Simulation summary

| crystal | symmetry | functional | result | lab value |
|---|---|---|---|---|
| Co₁₂DyB₆ | No. 166 | r2SCAN | elastic modulus c11 366 GPa; elastic modulus c12 161 GPa; elastic modulus c13 127 GPa; elastic modulus c33 395 GPa; elastic modulus c44 131 GPa; elastic modulus c14 -23.2 GPa | - |
| C3H7N11O2 | Cc | HSE06 | calculated energy band gap 2.25 eV | - |
| Sr5Cr3O12Cl | P63 | r²SCAN+U | spontaneous magnetization 0.11 T | - |
| BiNiO3 | R-3 | r²SCAN+U | abs(m_spin) on Ni (SOC) 1.64 μB; abs(m_spin) on O (SOC) 0.16 μB; spin contribution to the total magnetic moment with SOC 1.10 μB per formula unit | - |
| Al₄CaBaO₈ | No. 162 | r²SCAN + spin-orbit coupling | valence-band spin splitting Δv 0.00 meV; valence-band spin-splitting strength αv 0.00 eV Å; spin splitting ΔCB 0.00 meV; CB spin-splitting coefficient α 0.00 eV Å | - |
| PdCdCuO₄ | No. 74 | r²SCAN+U | formation energy relative to the convex hull 14 meV/atom; crystallographic density Dx 6.82 g/cc | - |
| PdBaAs | No. 187 | r²SCAN+rVV10 | g(EF) 0.49 per eV per atom | - |
| Sc2GeSi | P21/m | r2SCAN | volume per atom 18.6 Å^3/atom | - |
| AuPt₃Sr₂Sb₄ | No. 115 | r2SCAN | CIELAB lightness L* 73; CIE 1976 a* coordinate 2; b* 4; C* value in CIELAB color space 5 | - |
| VIrPdS₄ | No. 74 | r2SCAN | principal EFG component Vzz at the V site -4.53 ×10²¹ V/m²; asymmetry parameter η of the V EFG tensor 0.40; magnitude of the V quadrupole coupling constant 5.69 MHz; max. NQR freq. (V) 1.20 MHz | - |
| IrY₃Na₃O₈ | No. 166 | r²SCAN shifted to the HSE06 gap | refractive index perpendicular to the c axis at 589 nm 2.04; RI at 589 nm (along c) 1.82 | - |
| Al₉Ir₃Ca₂ | No. 63 | r2SCAN | volume per atom 16.9 Å^3/atom | volume 16.87 Å³/atom (293 K, diffraction) |
| CeTe₄Br₆ | No. 12 | r²SCAN+rVV10 | average electron effective mass 16.00 mₑ | - |
| TaMnMg₂O₆ | No. 11 | r²SCAN+U | hole effective mass along [010] 2.9 mₑ; hole effective mass along [100] 3.2 mₑ | - |
| Ba₃Sb₄ | No. 43 | r²SCAN+rVV10 | elastic modulus c44 13.7 GPa; elastic modulus c55 12.0 GPa; elastic modulus c66 20.8 GPa | - |
| BaGe4O9 | P321 | r2SCAN | elastic modulus c11 156 GPa; elastic modulus c12 68.7 GPa; elastic modulus c13 64.9 GPa; elastic modulus c33 183 GPa; elastic modulus c44 52.4 GPa; elastic modulus c14 3.7 GPa | - |